1. BaRuV2O8 (P-3): r²SCAN atomic volume 15 Å³ per atom
2. tetragonal PdGaSb (P4$_{2}$/mmc): r²SCAN atomic volume 21 Å³ per atom
3. monoclinic Hf$_{3}$Pd$_{7}$ (C2/m): r²SCAN atomic volume 16 Å³ per atom
4. monoclinic MnOF (Pm): r2SCAN+U atomic volume 11 Å³ per atom
5. monoclinic ScZrSe$_{3}$ (C2/m): r²SCAN atomic volume 24 Å³ per atom
6. FePuF5 (C2/c): r2SCAN+U atomic volume 16 Å³ per atom
7. monoclinic Rb$_{3}$CeAc$_{2}$S$_{6}$ (C2/m): r2SCAN+rVV10 atomic volume 32 Å³ per atom
8. BiP2O7 (P21): r²SCAN atomic volume 15 Å³ per atom
9. BaZnCl4 (Pnna): r2SCAN+rVV10 atomic volume 28 Å³ per atom [experiment: BaZnCl4 (Pbcn): volume 28.37 Å³/atom (diffraction)]
10. tetragonal La$_{2}$PdAl$_{4}$Ge$_{2}$ (I4/mmm): r²SCAN atomic volume 21 Å³ per atom
11. LiInSe2 (R-3m): r²SCAN atomic volume 22 Å³ per atom
12. orthorhombic Ba$_{2}$Pt$_{2}$Sn (Immm): r²SCAN atomic volume 28 Å³ per atom
13. cubic La$_{3}$CBi (Pm$\bar{3}$m): r2SCAN+rVV10 atomic volume 28 Å³ per atom
14. trigonal LaAuZnP$_{2}$ (P3m1): r²SCAN atomic volume 21 Å³ per atom
15. Nb3AsS3 (P63/m): r²SCAN atomic volume 20 Å³ per atom
16. monoclinic C$_{18}$H$_{17}$N$_{3}$S$_{2}$ (P2$_{1}$): r2SCAN+rVV10 atomic volume 10 Å³ per atom
17. triclinic Au$_{2}$I$_{6}$Br (P$\bar{1}$): r2SCAN+rVV10 atomic volume 37 Å³ per atom
18. monoclinic Ba$_{2}$ZnSn (P2$_{1}$/m): r²SCAN atomic volume 38 Å³ per atom
19. YCuSnS3 (Pnma): r²SCAN atomic volume 21 Å³ per atom
20. monoclinic ordered K$_{0.5}$Na$_{1.5}$AgSb (Pm): r2SCAN+rVV10 atomic volume 28 Å³ per atom
21. rhombohedral KAl(CO$_{3}$)$_{2}$ (R$\bar{3}$): r²SCAN atomic volume 11 Å³ per atom
22. orthorhombic CuNpTiS$_{4}$ (Imma): r²SCAN atomic volume 21 Å³ per atom
23. monoclinic Ni$_{2}$PtCu$_{2}$Zn$_{2}$ (C2/m): r²SCAN atomic volume 12 Å³ per atom
24. Na4BaSb2 (R-3m): r2SCAN+rVV10 atomic volume 31 Å³ per atom
25. orthorhombic Ba$_{5}$Rh$_{2}$Au$_{2}$ (Cmce): r²SCAN atomic volume 33 Å³ per atom
26. monoclinic Sr$_{2}$Sb$_{2}$O$_{2}$Te$_{3}$ (C2/m): r2SCAN+rVV10 atomic volume 27 Å³ per atom
27. BaIrO3 (P63mc): r²SCAN atomic volume 15 Å³ per atom [experiment: BaIrO3 (Pm-3m): volume 13.79 Å³/atom (diffraction)]
28. orthorhombic Zr$_{3}$Rh$_{2}$Si$_{3}$ (Cmcm): r²SCAN atomic volume 17 Å³ per atom
29. orthorhombic HfTiZn$_{3}$ (Cmcm): r²SCAN atomic volume 16 Å³ per atom
30. orthorhombic Mn$_{8}$Co$_{2}$C (Pmmm): r²SCAN atomic volume 12 Å³ per atom
31. Sc2Ru2Ga (Immm): r²SCAN atomic volume 18 Å³ per atom
32. monoclinic K$_{2}$GeSe$_{3}$ (C2/m): r2SCAN+rVV10 atomic volume 31 Å³ per atom